Calculated properties

zirconium trisulfide (ZrS3) [P21/m], under uniaxial strain of -2% in the [100] direction | r²SCAN | computed VBM–CBM gap: 1.42 eV; vs expt.: unstrained ZrS3 (monoclinic, P21/m): optical gap 2.17 eV (single crystal, optical transmission)
layered lithium chromium oxide [R-3m] | r²SCAN | a-axis length: 2.919 Å | cell length c: 14.27 Å | mass density: 4.301 g/cm^3 | average distance from each atom to its closest neighbor: 2.030 Å | average bond length from Cr to its 6 closest atoms: 1.996 Å; vs expt.: a = 2.898, c = 14.423 Å
Co3Si [Pm-3m] | r²SCAN | net magnetic moment μ: 1.13 Bohr magnetons per atom
Cd2GeSiP4 [I-4] | HSE06 | V/N: 21.9 Å³/atom
Ti2NbAl9 [Fmmm] | BEEF-vdW | near-Fermi-level density of states (DOS, window half-width ≈ 0.4 eV): 0.371 states/eV per atom | G_H: 97.18 GPa | VRH-averaged elastic modulus E: 227.6 GPa | highest Gamma-point phonon wavenumber of the calculated cell: 373.8 cm^-1 | ν_H: 0.171 | longitudinal sound speed in the polycrystalline material: 8.073 km/s
Ba2TiSnO6 [Amm2] | HSE06 | computed VBM–CBM gap: 3.88 eV
K2SrMg2S4 [C2/m] | HSE06 (remark: without LO-TO splitting) | highest phonon wavenumber at q = 0 (without LO–TO splitting): 403 cm^-1
Zr4ZnSn [I422] | PBEsol | V/N: 20.9 Å³/atom
Sr3Sc2O5Te [P4/mmm] | SevenNet-l3i5 (machine-learned potential) (remark: without LO-TO splitting) | highest phonon wavenumber at q = 0 (without LO–TO splitting): 682 cm^-1
Sr4GeTe5 [I4/mmm], on the lattice of Sr4SnTe5 | GW (G0W0 from HSE06) | computed E_g (direct): 1.673 eV
CdPtIn [F-43m] | r²SCAN+rVV10+SOC | near-Fermi-level density of states (DOS, window half-width ≈ 0.4 eV): 0.408 states/eV per atom
Ti4GaSnN2 [P-6m2] | WC (remark: doubtful: it includes the strain energy of another functional's geometry) | heat of formation: -1.25 eV/atom